According to HSE06, rock-salt barium oxide in Fm-3m, no. 225 has an average volume per atom of 21.1 Å3/atom.
According to r2SCAN+rVV10, As2SSe2 in C2/m (at 0.5 GPa) has an electron effective mass m* of 0.16 m₀.
According to vdW-DF-cx, AgNi2IO6 in R3 (remark: not the ground state) has a maximum atom-resolved spin moment of 1.581 μB.
According to PBEsol, Cd3Ir4Si in I4/mmm, no. 139 has an electronic density of states near the Fermi level (within about 0.2 eV) of 0.366 states/eV per atom, a polycrystalline shear modulus in the Voigt-Reuss-Hill approximation of 49.48 GPa, a VRH Young's modulus of 137.5 GPa, an elastic constant C11 of 313.4 GPa, an elastic constant C12 of 139.8 GPa and an elastic constant C13 of 183.0 GPa.
At the r2SCAN level, Fe2Al3Ga in Fd-3m (on the lattice of Fe2Al3Si) shows a ⟨dNN⟩ of 2.393 Å and an average of the 12 shortest interatomic distances from the Ga site of 2.515 Å.
At the SevenNet-0 (machine-learned potential) level, Cu6NiZn in P4/mmm, no. 123 (-0.75% biaxial strain in the (001) plane) shows an E_strained − E_unstrained of 0.466 meV atom⁻¹ and an average in-plane stress (tensile positive) of -0.853 GPa.
At the r2SCAN level, Au3C6KN6Pd in P312, no. 149 shows an average volume per atom of 18.4 Å3/atom.
At the HSE06 level, CaLa2PbO6 in R-3 shows an average volume per atom of 15.5 Å3/atom.
According to r2SCAN+D3(BJ)-ATM, C6H6N2OS2 in P2_1, no. 4 (at 2 GPa) has an average volume per atom of 10.2 Å3/atom. When C6H6N2OS2 (P21) at ambient pressure is measured, the volume is 11.79 Å³/atom (203 K, diffraction).
According to PBEsol, AgI4Li2Na in I-42m, no. 121 has an average volume per atom of 34.9 Å3/atom.
According to TPSS, K2O5Zr2 in C2/m, no. 12 has a calculated smallest direct gap of 4.124 eV.
At the r2SCAN level, Al5GaSr4 in Amm2, no. 38 shows a cell length a of 4.453 Å, a cell parameter along the b axis of 4.878 Å, a cell length c of 27.64 Å, a calculated density of 3.070 g cm⁻³ and a ⟨dNN⟩ of 2.927 Å.
According to HSE06+BSE, lutetium sulfide in R-3m, no. 166 has an optical reflectivity at a wavelength of 589 nm of 19.71 % and a refractive index at a wavelength of 589 nm of 2.597.
At the PBEsol level, AgAl3Fe2 in P4/mmm, no. 123 shows a polycrystalline transverse sound velocity of 3.384 km s⁻¹ and an elastic Debye temperature θD of 478.7 K.
At the r2SCAN level, β-molybdenum digermanide (+2.4% biaxial strain in the (100) plane, other dimensions held) shows a calculated Eg of 0.00 eV. Measurements on unstrained MoGe2 (phase not stated) find a band gap of 0 eV (metallic, no gap).
According to LDA, C2PbSi in Pmm2, no. 25 (at 1 GPa) has a calculated Eg of 0.00 eV.
At the HSE06+D3 level, Sb2Se2Te in R-3m, no. 166 (+2% uniaxial strain along [11-20]) shows an average volume per atom of 28.9 Å3/atom. Experiment gives unstrained Sb2Se2Te (R3m) a volume of 28.79 Å³/atom (diffraction).
According to r2SCAN+rVV10, HP-bismuth oxide in P31c, no. 159 has a calculated Eg of 2.00 eV. In the lab, Bi2O3 (α, monoclinic, P21/c) shows a band gap of 2.85 eV.
At the PBEsol level, MnS4Zr2 in Fd-3m, no. 227 (no spin) shows a cell length a of 10.17 Å, a calculated density of 4.617 g cm⁻³ and a ⟨dNN⟩ of 2.270 Å.
According to HSE06, MnPRh in P-62m, no. 189 has a net spin moment of 1.35 μB/atom. In experiments on it, the saturation moment per atom is 1 μB (Fe2P type).
According to LDA+U, stibivanite (O5Sb2V) in C2/c, no. 15 (spins alternating (001) planes) has a maximum atom-resolved spin moment of 1.007 μB.
According to LDA, Heusler AlCo2Ti in Fm-3m, no. 225 has a net spin moment of 0.14 μB/atom. As measured, AlCo2Ti (Fm-3m) has a saturation moment per atom of 0.175 μB (L2_1).
At the PBEsol level, Si7C in Pmm2 shows an average volume per atom of 17.1 Å3/atom.
At the B3LYP level, Ca4SnSiO8 in Cmmm (on the lattice of Ca4SiGeO8) shows a calculated Eg of 6.38 eV.
According to r2SCAN, LuScSe4Tl2 in P2/m, no. 10 has a polycrystalline transverse sound velocity of 1.973 km s⁻¹ and an elastic Debye temperature θD of 217.0 K.
According to HSE06, indium oxide in Cmc2_1, no. 36 has a cell length a of 11.17 Å, a cell parameter along the b axis of 6.244 Å, a cell length c of 5.612 Å, a calculated density of 4.709 g cm⁻³, a ⟨dNN⟩ of 2.003 Å and a distance from oxygen to the closest atom in its first coordination shell of 1.971 Å. As measured, In2O3 (cubic, Ia-3) has a density of 7.18 g/cm³ (298 K).
At the BEEF-vdW level, Y2Ni2CGe2 in C2/m shows an enthalpy of formation of -0.57 eV per atom.
According to SevenNet-0 (machine-learned potential), Sr3TeS6 in C2/m has a lowest zone-center optical phonon frequency (negative if imaginary) of -42.23 1/cm.
At the rev-vdW-DF2 level, Nb2ReTe6 in C2/m, no. 12 shows an enthalpy of formation of -0.27 eV per atom.
At the PBEsol+SOC level, Co7Cu in Fm-3m, no. 225 (on the lattice of Pd7Cu) shows a net spin moment of 1.58 μB/atom.
At the HSE06 level, MgZn5Se2Te4 in P3m1 (+2.4% biaxial strain in the (0001) plane) shows a calculated Eg of 1.71 eV.
According to HSE06, Br6KMo in R-3m, no. 166 (on the lattice of RbMoBr6) has a net spin moment of 0.12 μB/atom.